Simulation summary

Q: What does PET-MAD-S 1.6 (machine-learned potential) give for Hf2 N4 Ti1 Zr1 (Cm, #8) ((001)-plane biaxial strain: +3%)?
A: The volume is 11.8 Å³ per atom.

Task: estimate the PET-MAD-S 1.6+D3(BJ) (machine-learned potential) result for K2NaInAs2 (Ibam).
Answer: volume 28.3 Å³ per atom
As measured, it has a volume of 29.26 Å³/atom (diffraction).

Q: What does PET-OMat-S (machine-learned potential) give for Ge3 Si1 (P3m1, #156) ((0001)-plane biaxial strain: +1.5%)?
A: The volume is 23.5 Å³ per atom.

Task: estimate the PET-OMAD-S (machine-learned potential) result for Al3 Nb2 Ti3 (P63/mcm, #193).
Answer: volume 17.0 Å³ per atom

Task: estimate the PBE result for Si2 W1 Zr1 (Pmmm, #47).
Answer: volume 16.2 Å³ per atom

Task: estimate the PET-MAD-S 1.6+D3(BJ) (machine-learned potential) result for Au6 Cs4 S5 (P31m, #157) ((0001)-plane biaxial strain: +4.5%).
Answer: volume 32.5 Å³ per atom
In experiments on unstrained Au6 Cs4 S5 (P31m), the volume is 32.04 Å³/atom (diffraction).

Task: estimate the vdW-DF-C09 result for Mo2 S1 Se2 Te1 (P3m1, #156).
Answer: volume 20.8 Å³ per atom

Q: What does PBEsol give for C1 N2 Ta2 Ti1 (P-6m2, #187)?
A: The volume is 10.5 Å³ per atom.

Task: estimate the PBEsol result for BaIn2 (P4/nmm) (-3% uniaxial strain along [110]).
Answer: volume 32.6 Å³ per atom

Task: estimate the PET-MAD-S 1.6 (machine-learned potential) result for Cd1 Pb3 Se4 (R-3m, #166).
Answer: volume 27.8 Å³ per atom

Q: What does LDA give for RuN (F-43m)?
A: The volume is 11.3 Å³ per atom.

Q: What does SevenNet-l3i5 (machine-learned potential) give for Ge3 N8 Sn3 (R-3m, #166) ((11-20)-plane biaxial strain: +1%)?
A: The volume is 12.2 Å³ per atom.